Compound	Space group	Method	Remark	Result	experiment
AlCoSc	Amm2	r2SCAN	the magnetic order is undecided	largest atomic moment 1.70 μB; magnetisation 0.25 T; size of the spin polarisation at Fermi level 8 %; lead of parallel spins over the best other order -0.5 meV per magnetic atom	-
TlCu(CO3)(OH)	P6_3/m	r2SCAN+U	the magnetic order is undecided	largest atomic moment 0.73 μB; magnetisation 0.11 T; lead of parallel spins over the best other order 0.0 meV per magnetic atom	-
Al4FeDy	Pmma	r2SCAN	4f moments left out	largest atomic moment 1.34 μB; magnetisation 0.00 T; size of the spin polarisation at Fermi level 0.00 %; lead of parallel spins over the best other order -33 meV per magnetic atom	-
GaVMn2	Fm-3m	r2SCAN	-	largest atomic moment 3.38 μB; magnetisation 0.93 T; size of the spin polarisation at Fermi level 5 %	ordered moment 1.28 μB (for Mn, with roughly 8% anti-site disorder, at 6 K, by neutron diffraction), saturation moment per atom 0.47 μB (polycrystal, 5 K, magnetometry)
V2NaO4	C2/c	r2SCAN+U	the magnetic order is undecided	largest atomic moment 1.17 μB; magnetisation 0.42 T; lead of parallel spins over the best other order 0.0 meV per magnetic atom	-
AlFeSc	Amm2	r2SCAN	-	largest atomic moment 2.53 μB; magnetisation 0.41 T; size of the spin polarisation at Fermi level 16 %; lead of parallel spins over the best other order 4 meV per magnetic atom	-
NbBa2O4	I4/mmm	r2SCAN	-	largest atomic moment 0.25 μB; magnetisation 0.00 T; size of the spin polarisation at Fermi level 0.00 %; lead of parallel spins over the best other order -10 meV per magnetic atom	-
perovskite-type VCdO3	-	r2SCAN	the magnetic order is undecided	largest atomic moment 0.83 μB; magnetisation 0.22 T; size of the spin polarisation at Fermi level 100 %; lead of parallel spins over the best other order 2 meV per magnetic atom	-
ScMn6Si6	P6/mmm	r2SCAN	-	largest atomic moment 2.20 μB; magnetisation 0.00 T; size of the spin polarisation at Fermi level 0.00 %; lead of parallel spins over the best other order -11 meV per magnetic atom	-
Co4Fe3Si	P4/mmm	r2SCAN	-	largest atomic moment 3.15 μB; magnetisation 2.03 T; size of the spin polarisation at Fermi level 13 %; lead of parallel spins over the best other order 193 meV per magnetic atom	-
CrV5	P-3m1	r2SCAN	-	largest atomic moment 1.69 μB; magnetisation 0.09 T; size of the spin polarisation at Fermi level 11 %; lead of parallel spins over the best other order -17 meV per magnetic atom	-
CoF3	C2/c	r2SCAN+U	-	largest atomic moment 3.11 μB; magnetisation 0.00 T; lead of parallel spins over the best other order -130 meV per magnetic atom	CoF3 (rhombohedral VF3 type, R-3c): ordered moment 4.4 μB (for Co, neutron diffraction)
Sr2NiWO6	P21/c	r2SCAN	-	largest atomic moment 1.66 μB; magnetisation 0.00 T; lead of parallel spins over the best other order -24 meV per magnetic atom	Sr2NiWO6 (tetragonal B-site ordered double perovskite, I4/m): ordered moment 1.9 μB (for Ni, 1.5 K, neutron powder diffraction)
Ni2Ge3O8	C2/m	r2SCAN+U	-	largest atomic moment 1.68 μB; magnetisation 0.00 T; lead of parallel spins over the best other order -2.1 meV per magnetic atom	-
CeNi(BO3)2	R-3	r2SCAN+U	-	largest atomic moment 1.72 μB; magnetisation 0.00 T; lead of parallel spins over the best other order -1 meV per magnetic atom	-
Ga2Co5Fe	I4/mmm	r2SCAN	-	largest atomic moment 3.05 μB; magnetisation 1.38 T; size of the spin polarisation at Fermi level 16 %; lead of parallel spins over the best other order 22 meV per magnetic atom	-